DFT results

1. Al2PBr (space group Cm): PBE+D3(BJ) density 2.643 g/cm³, mean distance to the nearest neighbour 2.367 Å, lattice constant a 16.75 Å, lattice constant b 3.821 Å, lattice constant c 10.41 Å, β of the conventional cell 111.2 °
2. FeCoSn2 intermetallic (space group P21): PBEsol density 9.528 g/cm³, mean distance to the nearest neighbour 2.570 Å, lattice constant a 4.977 Å, lattice constant b 4.936 Å, lattice constant c 4.997 Å, β of the conventional cell 90.49 °
3. fcc cesium: PBEsol density 2.014 g/cm³, mean distance to the nearest neighbour 5.371 Å, lattice constant a 7.596 Å, mean distance from the Cs site to its 12 nearest neighbours 5.371 Å; vs measured: Cs (Im-3m): density = 1.873 g/cm³ (at STP)
4. TaSi5Ge6 (space group Pmm2): PBEsol density 4.781 g/cm³, mean distance to the nearest neighbour 2.410 Å, lattice constant a 3.889 Å, lattice constant b 11.97 Å, lattice constant c 5.651 Å, mean distance from the Ta site to its 4 nearest neighbours 2.531 Å
5. Cd4SSeTe2 (space group P3m1), P3m1 order with 10% unlike pairs: PBE density 5.299 g/cm³, mean distance to the nearest neighbour 2.707 Å, lattice constant a 4.489 Å, lattice constant c 29.30 Å
6. NbW3CN3 (space group P3m1): PBEsol density 14.05 g/cm³, mean distance to the nearest neighbour 2.177 Å, lattice constant a 2.891 Å, lattice constant c 11.41 Å, mean distance from the Nb site to its 6 nearest neighbours 2.247 Å
7. wurtzite zinc sulfide (space group P63mc), initial structure: wurtzite: PBEsol density 4.203 g/cm³, mean distance to the nearest neighbour 2.320 Å, lattice constant a 3.784 Å, lattice constant c 6.210 Å, shortest distance from Zn to another atom 2.320 Å; vs measured: density = 4.09 g/cm³ (wurtzite 2H, X-ray density), a = 3.823, c = 6.261 Å (hexagonal, 299 K)
8. rock-salt indium nitride: PBEsol density 8.509 g/cm³, mean distance to the nearest neighbour 2.325 Å, lattice constant a 4.650 Å, mean distance from the N site to its 6 nearest neighbours 2.325 Å; vs measured: InN (wurtzite, P63mc): density = 6.88 g/cm³ (300 K)
9. Ga5BAs6 (space group P3m1): PBEsol density 5.211 g/cm³, mean distance to the nearest neighbour 2.361 Å, lattice constant a 3.925 Å, lattice constant c 19.32 Å, mean distance from the B site to its 4 nearest neighbours 2.277 Å
10. thortveitite-type magnesium pyroarsenate: PBE density 3.792 g/cm³, mean distance to the nearest neighbour 1.780 Å, lattice constant a 6.641 Å, lattice constant b 8.685 Å, lattice constant c 4.845 Å, β of the conventional cell 103.4 °; vs measured: density = 3.982 g/cm³ (thortveitite type, directly measured density), a = 6.567, b = 8.524, c = 4.739 Å (X-ray diffraction, on the paper's own axes)
11. Zn3SeTe2 (space group P3m1): PBE density 5.331 g/cm³, mean distance to the nearest neighbour 2.578 Å, lattice constant a 4.273 Å, lattice constant c 10.44 Å, mean distance from the Zn site to its 4 nearest neighbours 2.616 Å
12. cesium tantalum niobium oxide (Cs2TaNbO6) (space group Fm-3m): r2SCAN density 7.549 g/cm³, mean distance to the nearest neighbour 2.229 Å, lattice constant a 8.239 Å, mean distance from the Cs site to its 12 nearest neighbours 2.913 Å